With PBEsol+DMFT, we obtain for AuFeCaSi2 (I-4m2) (remark: not the ground state) a largest lasting moment of a d shell in the paramagnet of 1.213 μB, a largest instantaneous moment of a d shell of 2.012 μB and a mass enhancement of the quasiparticles of 2.495.
With rVV10, we obtain for GeHBr3 (P6_3) a mean electron mass of 0.69 m_e.
Calculations on Cr3NbC4 (Pm-3m) with DFT (LDA) yield a density of states within about 0.2 eV of the Fermi level of 0.953 states/eV per atom, a spin polarisation near the Fermi level of 22.41 % and a largest spin moment on one atom of 0.282 μB.
Calculations on Al6PAs5 (R3) with PBEsol+D3(BJ) (remark: doubtful: it includes the strain energy of another functional's geometry) yield an energy of formation of -0.38 eV/atom.
With DFT (r2SCAN), we obtain for Ca2RuCu3O6 (C2/m) (on the lattice of Ca2RuAg3O6) a mean distance to the nearest neighbour of 2.006 Å and a mean distance from the Cu site to its 2 nearest neighbours of 1.917 Å.
With DFT-PBEsol, we obtain for Pr2O2S (praseodymium oxysulfide) (P-3m1) a volume of 17.5 Å³/atom.
As measured, unstrained UO3 (P21) has a band gap of 2.17 eV (experimental value quoted from Idriss). With hybrid DFT (HSE06), we obtain for high-pressure uranium(VI) oxide (strained +1.8% in shear between [100] and [010]) a computed smallest direct gap of 3.834 eV.
Calculations on MgCu3 (Pmmn) with DFT (r2SCAN) yield a density of 6.874 g/cm³, a mean distance to the nearest neighbour of 2.548 Å, a lattice constant a of 4.286 Å, a lattice constant b of 5.254 Å, a lattice constant c of 4.611 Å and a mean distance from the Cu site to its 12 nearest neighbours of 2.634 Å.
With DFT-PBEsol, we obtain for In2AlN3 (P3m1) (+1.5% uniaxial strain along [0001], other dimensions held) (remark: doubtful: the gap is so narrow that the bands may be inverted) a hole mass (harmonic mean over directions) of 0.170 m_e.
With DFT (LDA), we obtain for V9O17 (P-1) (remark: doubtful: the cells may differ in a second way, such as a distortion that only some of them made, so their differences needn't come from the stated change) a density of states within about 0.4 eV of the Fermi level of 0.593 states/eV per atom and a largest spin moment on one atom of 1.311 μB.
Calculations on orpiment (arsenic(III) sulfide) (-3.6% uniaxial strain parallel to [001]) with r2SCAN+D3(BJ) yield a hole mass (harmonic mean over directions) of 1.535 m_e, an energy relative to the unstrained cell of 8.279 meV/atom and a uniaxial stress, positive in tension of -2.948 GPa.
Calculations on CuCoSr2P2 (P-6m2) with DFT-PBEsol yield an energy of formation of -0.77 eV/atom.
With MACE-MPA-0 (machine-learned potential), we obtain for RhMnZr2 (Cmmm) a volume of 17.1 Å³/atom.
Calculations on Hg2Pd4Mg3 (P-3m1) with vdW-DF-cx (remark: doubtful: it includes the strain energy of another functional's geometry) yield an energy of formation of -0.46 eV/atom.
Calculations on AcLi3As2 (P-3m1) with hybrid DFT (HSE06) yield an energy of formation of -1.14 eV/atom.
Calculations on Fe6CGe2 (P-62m) with DFT (r2SCAN) yield an elastic constant C13 of 140.9 GPa, an elastic constant C33 of 277.3 GPa, an elastic constant C44 of 114.7 GPa, a largest spin moment on one atom of 2.489 μB, a Poisson's ratio (Hill average) of 0.323 and a longitudinal speed of sound in a polycrystal of 5.970 km/s.